DFT results

crystal; symmetry; system; method; remark; result; expt.
rhombohedral lead tin selenide PbSn4Se5; #166; -; DFT (PBEsol); without LO-TO splitting; highest Γ-point phonon frequency 158 1/cm; -
Heusler Co2MnGa; Fm-3m; -; HSE12; -; computed VBM–CBM gap 0.00 eV; band gap 0 eV (a metal, no gap)
tetragonal strontium iridium germanide SrIr2Ge2; #139; -; r2SCAN meta-GGA; -; c-axis resistivity scaling figure of merit (ρ0λ) 16.04 10⁻¹⁶ Ω m²; -
monoclinic La2GeCN4F2; #12; -; vdW-DF-C09; -; hole eff. mass (directional harmonic avg.) 0.848 mₑ; -
chalcopyrite-type CuPN2; -; -3.6% uniaxial strain parallel to [001]; HSE06+BSE; -; n_BSE(589 nm) 2.421; -
tetragonal intermetallic LaPt2Mg2; #123; -; DFT (PBEsol); -; incompressibility 94 GPa; -
tetragonal Sb2CrO2S3; #139; -; BEEF-vdW; -; "DOS within ~0.2 eV of EF 0.619 states/eV per atom; spin polarization near the Fermi level 31.31 %; largest atomic spin magnetic moment 2.950 μB"; -
orthorhombic La2Co4SiGe3; #38; -; r2SCAN meta-GGA; -; "density 7.527 g/cc; average nearest-neighbour interatomic distance 2.463 Å; unit-cell edge length a 5.663 Å; lattice constant b 5.660 Å; c lattice constant 10.46 Å; average distance between Ge and its 4 nearest neighbours 2.340 Å"; -
trigonal magnesium mercury sulfide MgHgS2; #156; -; HSE12; -; atomic volume 24.2 A^3/atom; -
tetragonal yttrium zirconium nitride YZr2N3; #139; -; HSE12; -; computed VBM–CBM gap 0.00 eV; -
YCu4Ga2; I4/mmm; -; DFT (PBEsol); -; incompressibility 121 GPa; -
monoclinic BaAg2SnS2Se2; #5; (001)-plane biaxial strain: -1%; r2SCAN meta-GGA; -; computed smallest direct gap 0.972 eV; -
tetragonal vanadium gallium germanide V4GaGe; #123; biaxially strained by +2% in the (001) plane, cell otherwise fixed; AM05; -; "DOS within ~0.2 eV of EF 0.814 states/eV per atom; strain energy Es 13.49 meV per atom; average in-plane normal stress (+ tensile, − compressive) 7.834 GPa"; -
monoclinic CdZn3S3Te; #8; -; mBJ; -; average electron effective mass 0.25 mₑ; -
Hg2ZnCd3Se6; P1; -; r2SCAN meta-GGA; -; "hole eff. mass (directional harmonic avg.) 0.142 mₑ; highest phonon frequency at q = 0 for the cell used in the calculation 198.7 1/cm; energy relative to the composition-weighted average of HgZn2Se3 and HgCd2Se3 in their Cc forms 3.897 meV per atom"; -
Nb2MoIr; Fm-3m; -; PET-OMAD-S (machine-learned potential); -; "Voigt–Reuss–Hill shear modulus 72.33 GPa; Hill-averaged Young's modulus 196.7 GPa; elastic stiffness c11 310.6 GPa; elastic stiffness c12 194.8 GPa; elastic stiffness c44 83.91 GPa; polycrystalline Poisson's ratio ν (Hill average) 0.360"; -
rhombohedral intermetallic Ca3Bi2; #148; -; DFT-LDA; doubtful: it includes the strain energy of another functional's geometry; E_form -0.95 eV/atom; Ca3Bi2 (phase not stated): formation enthalpy -126 kcal/mol (298 K)
trigonal silver copper fluoride AgCuF6; #149; under +2.4% shear between [11-20] and [1-100]; DFT (PBEsol); -; lowest zone-centre optic mode frequency (negative when imaginary) 131.7 1/cm; -
monoclinic aluminum indium selenide AlInSe2; #8; -; BEEF-vdW; -; atomic volume 24.5 A^3/atom; -
rhombohedral SiSn; #166; -0.5% uniaxial strain parallel to [0001]; OFR2; -; "DOS within ~0.2 eV of EF 0.208 states/eV per atom; average Fermi velocity 4.394 10⁵ m/s; strain energy Es 0.439 meV per atom; uniaxial stress σ (positive in tension) -0.579 GPa"; -
tetragonal EuAgSF; #129; -; r2SCAN meta-GGA; -; lowest zone-centre optic mode frequency (negative when imaginary) 36.38 1/cm; -
orthorhombic Sb2Se3; -; (100)-plane biaxial strain: -2%; rVV10; -; computed VBM–CBM gap 0.68 eV; unstrained Sb2Se3 (orthorhombic, Pnma): band gap 1.2 eV (0 K, approximate)
Zn3CdO2S2; C2; +2% biaxial strain in the (001) plane; HSE06 hybrid DFT; -; atomic volume 16.8 A^3/atom; -
monoclinic Cd3ZnSe3Te; #6; biaxially strained by -2.4% in the (010) plane, cell otherwise fixed; optB88-vdW; -; computed smallest direct gap 0.720 eV; -
tetragonal Rb2MgI2Cl2; #139; -; r2SCAN+D3(BJ)-ATM; -; "⟨ε∞⟩ 2.685; long-wavelength index of refraction (isotropic average) 1.639; ne − no -0.102"; -
orthorhombic tin lead silicide Sn2Pb3Si3; #35; -; PET-MAD-S 1.6 (machine-learned potential); -; incompressibility 47 GPa; -
Tl2CdSnTe4; I-42m; -; HSE06 hybrid DFT; -; computed VBM–CBM gap 0.39 eV; -
orthorhombic calcium manganese copper oxide Ca3MnCuO5; #44; -; r2SCAN meta-GGA; -; magnetic moment per atom 0.40 μ_B/atom; -
tetragonal PdO; P42/mmc; +3% uniaxial strain along [001]; DFT-LDA; -; "strain energy Es 6.366 meV per atom; uniaxial stress σ (positive in tension) 5.753 GPa"; -
hexagonal intermetallic Ni2Ir; #187; -; r2SCAN meta-GGA; -; computed VBM–CBM gap 0.00 eV; -
ZrTiMo2N2; Pm; -; HSE06 hybrid DFT; doubtful: it includes the strain energy of another functional's geometry; E_form -0.85 eV/atom; -
Fe4Pt4AlGa; P2/m; -; MACE-MPA-0 (machine-learned potential); -; atomic volume 14.0 A^3/atom; -